Calculated properties

B2 TiAu [Pm-3m], at 5 GPa by r²SCAN → V/N 17 Å³/atom [observed: TiAu (Pm-3m) at ambient pressure: volume = 17.23 Å³/atom (diffraction)]
triclinic In5SnSb2AsTe [No. 1] by r²SCAN → V/N 34 Å³/atom
2H-indium arsenide, uniaxial strain ε = +1% along [0001] by DFT-LDA → V/N 28 Å³/atom [observed: unstrained InAs (F-43m): volume = 27.79 Å³/atom (diffraction)]
trigonal TiZrSnSe6 [No. 149] by r2SCAN+rVV10 → V/N 25 Å³/atom
rhombohedral NaLi5Se6 [No. 155] by SevenNet-0 (machine-learned potential) → V/N 21 Å³/atom
triclinic SrAg2SnS3Se [No. 1], uniaxial strain ε = -0.75% along [010] by PET-OMat-S (machine-learned potential) → V/N 26 Å³/atom
monoclinic KAgO2 [No. 15] by r²SCAN → V/N 20 Å³/atom
orthorhombic RhCo3Ni2 [No. 38], ε_biax = +2.4% in the (001) plane by GGA-PBEsol → V/N 11 Å³/atom
hexagonal lithium peroxide by GGA-PBEsol → V/N 8 Å³/atom [observed: volume = 8.47 Å³/atom (diffraction)]
triclinic C6H12O2 [No. 2] by HSE06+D3 → V/N 8 Å³/atom [observed: volume = 8.85 Å³/atom (150 K, diffraction)]
VPd6In [P4/mmm] by MACE-MPA-0 (machine-learned potential) → V/N 16 Å³/atom
tetragonal FeRh4AgGa2 [No. 123] by r²SCAN → V/N 14 Å³/atom
PdAg2Se [Cmcm] by r²SCAN → V/N 19 Å³/atom
monoclinic C6H14S5 [No. 5], at 3 gigapascals by HSE06+D3 → V/N 10 Å³/atom
orthorhombic PbCuO2 [No. 65] by GGA-PBEsol → V/N 14 Å³/atom
monoclinic Hg4Se3S [No. 8] by rev-vdW-DF2 → V/N 27 Å³/atom
enargite (Cu3AsS4) by r²SCAN → V/N 18 Å³/atom [observed: volume = 18.37 Å³/atom (diffraction)]
hexagonal MgNi6As4 [No. 187] by PET-OMat-S (machine-learned potential) → V/N 14 Å³/atom
tetragonal Ti8Fe6IrPt [No. 139] by r²SCAN → V/N 13 Å³/atom
tetragonal SrTe3 [No. 113] by AM05 → V/N 31 Å³/atom
hexagonal LaCuGe [No. 187], ε_biax = +0.75% in the (0001) plane by MACE-MPA-0 (machine-learned potential) → V/N 23 Å³/atom
monoclinic Ti3Nb2C4 [No. 12], ε_biax = -2.4% in the (010) plane by r²SCAN → V/N 11 Å³/atom
trigonal Pb4Sn2Se5Te [No. 156], at 6 gigapascals by CAM-B3LYP+SOC → V/N 28 Å³/atom
FeNiF6 [R-3], at 2 GPa by GGA-PBEsol → V/N 11 Å³/atom